First-principles data

According to DFT-HSE06, Nb5VMo2 (C2) has a theoretical band gap of 0.00 eV. At the DD-RSH-CAM level, rhombohedral B4 C1 Cl6 O1 (R3m, No. 160) shows a theoretical Eg (direct) of 7.544 eV. According to DFT-PBEsol, monoclinic Se1 Te1 Zn2 (Cm, No. 8) ((001)-plane biaxial strain: +2.4%, cell clamped out of plane) has a wavenumber of the lowest-lying optical phonon at the Brillouin zone centre (negative if imaginary) of 40.59 cm⁻¹. According to DFT-HSE06, orthorhombic Si6 Ti2 V1 (C222, No. 21) (remark: doubtful: it includes the strain energy of another functional's geometry) has a formation energy from the elements of -0.55 eV atom⁻¹. According to optB88-vdW, tetragonal Mo1 Nb7 (P4/mmm, No. 123) has an atomic volume of 17.7 Å³ per atom. According to DFT-PBEsol, rhombohedral Ca1 Ge1 Te2 (R-3m, No. 166) has a theoretical band gap of 1.52 eV. According to MS-B86bl, tetragonal Rh4 Ti1 (I4/mmm, No. 139) (at the lattice parameters of CrRh4) has a DOS within ~0.2 eV of EF of 1.056 states/eV per atom. At the DFT-r2SCAN level, Hf3Ge3N8 (R-3m) (-3% biaxial strain in the (11-20) plane) shows an energy relative to the unstrained structure of 25.47 meV per atom and an average in-plane stress (tensile positive) of -11.37 GPa. At the vdW-DF-cx level, monoclinic Ba1 Bi10 Sr1 (C2/m, No. 12) ([010], [100] shear strain component = +6.75%) shows a DOS within ~0.4 eV of EF of 0.521 states/eV per atom. According to MACE-MPA-0 (machine-learned potential), cubic Cd1 Ta1 Ti2 (Fm-3m, No. 225) has an isotropic aggregate VP of 4.322 km/s, a transverse wave speed cT in a polycrystalline solid of 2.093 km/s and a ΘD (elastic) of 269.5 K. According to MACE-MPA-0 (machine-learned potential), tetragonal Cu2 Ga2 Zr1 (I4/mmm, No. 139) has a formation energy from the elements of -0.33 eV atom⁻¹. At the DFT-HSE06 level, hexagonal Sc2 Se1 Te1 (P-6m2, No. 187) (uniaxial strain ∥ [0001]: +1.5%) shows a DOS within ~0.2 eV of EF of 0.506 states/eV per atom and a mean carrier speed at the Fermi energy of 3.527 10⁵ m/s. According to r²SCAN+rVV10, hexagonal Mn3 Pt1 (P6_3/mmc, No. 194) (remark: doubtful: a missing or small moment may come from starting with too little spin, or none) has an atomic volume of 11.5 Å³ per atom. As measured, Mn3 Pt1 (Pm-3m) has a volume of 14.08 Å³/atom (diffraction). At the PET-OMAD-S (machine-learned potential) level, orthorhombic Mg1 O4 Y2 (Imma, No. 74) shows a G_VRH of 36.93 GPa, a Hill-averaged Young's modulus of 101.2 GPa, a νH of 0.370, an isotropic aggregate VP of 6.248 km/s, a transverse wave speed cT in a polycrystalline solid of 2.841 km/s and a ΘD (elastic) of 397.6 K. At the PET-OMat-S (machine-learned potential) level, Mg3Si2 (P4/mbm) shows a formation energy from the elements of -0.05 eV atom⁻¹. At the DFT-r2SCAN level, CuPt-ordered Ga2PAs (R3m, No. 160) shows a ΘD (elastic) of 396.6 K. According to evGW0@r²SCAN, Na4Au2PAs (Amm2) has a theoretical Eg (direct) of 0.677 eV. According to vdW-DF2, Sr2CaSnO (P4/mmm) has an atomic volume of 27.2 Å³ per atom. According to r²SCAN+D4, monoclinic F6 H3 K2 Na1 (C2/m, No. 12) (remark: doubtful) has a direction-averaged hole mass mh (harmonic mean) of 7.054 m₀. According to DFT-r2SCAN, rhombohedral B2 Ba1 Hf1 O6 (R-3c, No. 167) has an effective mass of electrons of 1.20 m₀. According to DFT-PBEsol, monoclinic Cl2 I4 K2 Zr1 (C2/m, No. 12) has a formation energy from the elements of -1.59 eV atom⁻¹. According to r²SCAN-L, AlLa (Pm-3m) has a DOS within ~0.2 eV of EF of 0.327 states/eV per atom and a mean carrier speed at the Fermi energy of 4.971 10⁵ m/s. At the PET-OMat-S (machine-learned potential) level, ZnHg2S3 (Cc) shows a wavenumber of the lowest-lying optical phonon at the Brillouin zone centre (negative if imaginary) of 27.31 cm⁻¹. At the DFT-r2SCAN level, K6OTe2 (Fm-3m) shows a ρ of 2.761 g/cm^3, a mean NN distance of 2.778 Å, a unit-cell parameter a of 10.68 Å and an average distance between each K atom and its closest neighbour of 2.492 Å. According to DFT (LDA), hexagonal Br2 I1 Sc1 (P6_3/mmc, No. 194) (at the lattice parameters of TlBr2I) (remark: without LO-TO splitting) has a maximum zone-center phonon frequency (no LO-TO splitting) of 147 cm⁻¹. According to DFT-r2SCAN, InGaAlVAs4 (Pm) has a max. atomic spin moment ms of 1.919 μ_B. According to r²SCAN+SOC, In3Al2SbSe6 (C2/m) (remark: doubtful: it includes the strain energy of another functional's geometry) has a formation energy from the elements of -0.54 eV atom⁻¹. According to DFT (LDA), tetragonal Al1 Rh2 Ta1 (P4/mmm, No. 123) has a formation energy from the elements of -0.81 eV atom⁻¹. At the DFT-HSE06 level, tetragonal Ga2 Ge1 Se1 (I-42d, No. 122) (at 4 gigapascals) shows an atomic volume of 22.6 Å³ per atom. According to mBEEF, Sc4AsSb3 (Cmmm) has a formation energy from the elements of -1.12 eV atom⁻¹. At the DFT-r2SCAN level, orthorhombic Ge6 Ti2 V1 (C222, No. 21) shows a theoretical band gap of 0.00 eV. According to HSE06+BSE, CsPbCO3F (P-6m2) has a binding energy of the lowest Q = 0 exciton of 0.687 eV, an optical gap (lowest bright exciton) of 4.319 eV and a refractive index n at 589 nm with electron-hole interaction of 2.004.